{"compound": "tetragonal CuZn2WAs4 (copper zinc tungsten arsenide)", "space_group": "I-42m", "method": "r2SCAN", "volume [Å³/atom]": 22}
{"compound": "monoclinic intermetallic Rh4IrPtCu6", "space_group": "Cm", "method": "SOGGA", "volume [Å³/atom]": 13}
{"compound": "Tl2ICl", "space_group": "Pm", "method": "r²SCAN+rVV10+SOC", "volume [Å³/atom]": 34}
{"compound": "monoclinic InGa4AlNP5", "space_group": "Cm", "method": "r2SCAN", "volume [Å³/atom]": 19}
{"compound": "hexagonal NaClF2", "space_group": "P6_3/mmc", "method": "LDA", "volume [Å³/atom]": 16}
{"compound": "tetragonal intermetallic SrCa2Au3", "space_group": "P4/mmm", "method": "PET-OMAD-S (machine-learned potential)", "volume [Å³/atom]": 24}
{"compound": "hexagonal ScNb2B6 (scandium niobium boride)", "space_group": "P6/mmm", "method": "PBEsol", "volume [Å³/atom]": 9}
{"compound": "triclinic Mg2Hg4Se3S3", "space_group": "P1", "method": "PET-OMAD-S (machine-learned potential)", "volume [Å³/atom]": 26}
{"compound": "triclinic GaAsSSe3", "space_group": "P1", "method": "PBEsol", "volume [Å³/atom]": 25}
{"compound": "tetragonal intermetallic WPd3", "space_group": "I4/mmm", "system": "+2% uniaxial deformation along [110]", "method": "EAM (force field)", "volume [Å³/atom]": 16}
{"compound": "WMo3Se8", "space_group": "P-6m2", "method": "optB86b-vdW", "volume [Å³/atom]": 21}
{"compound": "ZnAl2Se4", "space_group": "P-42m", "method": "PBEsol", "volume [Å³/atom]": 23, "experimental value": "ZnAl2Se4 (I-4): volume = 23.58 Å³/atom (diffraction)"}